First-principles data

When Pt2GeBi in Pbcm is calculated with rev-vdW-DF2, the theoretical band-gap energy is 0.0 eV.

When a (110) surface slab of CsS<sub>3</sub>Sn (about 7 Å thick) is calculated with hybrid DFT (HSE06), the theoretical band-gap energy is 3.1 eV.

We ran HISS on the (010) surface of Mg6Pd5Sn in Immm (10.0 Å film) and found that its theoretical band-gap energy is 0.0 eV.

When the (100) surface of LaPt2B2C in I4/mmm (9.6 Å film) is calculated with hybrid DFT (HSE06), the theoretical band-gap energy is 0.0 eV. Experiment gives bulk LaPt2B2C (LuNi2B2C type, I4/mmm) a band gap of 0 eV (a metal, no gap).

We ran PBEsol+DMFT on the (010) surface of FeGaPt<sub>3</sub> in #15 (7.2 Å film) and found that its theoretical band-gap energy is 0.0 eV.

When the (101) surface of Mg2Pt4Pd2B in I4/mmm (4.6 Å film) is calculated with DFT (r2SCAN), the theoretical band-gap energy is 0.0 eV.

We ran r2SCAN+SOC on the (100) surface of Pd<sub>8</sub>Ta in #139 (16.5 Å film) and found that its theoretical band-gap energy is 0.0 eV.

We ran HISS on the (100) surface of BGa<sub>2</sub>N<sub>2</sub>P in #44 (8.0 Å film) and found that its theoretical band-gap energy is 2.8 eV.

We ran hybrid DFT (HSE06) on the (110) surface of BiCa<sub>2</sub>F in #14 (10.6 Å film) and found that its theoretical band-gap energy is 1.3 eV.

When the (110) surface of TaWMo2 in P4/mmm (9.0 Å film) is calculated with DFT (r2SCAN), the theoretical band-gap energy is 0.0 eV.

When the (100) surface of ordered PbS<sub>0.5</sub>Se<sub>0.5</sub> in #129 (13.0 Å film) is calculated with DFT (PBEsol), the theoretical band-gap energy is 0.8 eV. When bulk PbS0.5Se0.5 (alloy, Fm-3m) is measured, the band gap is 0.33 eV (300 K).

When BaPRu in #129 is calculated with vdW-DF3-opt2, the theoretical band-gap energy is 0.0 eV.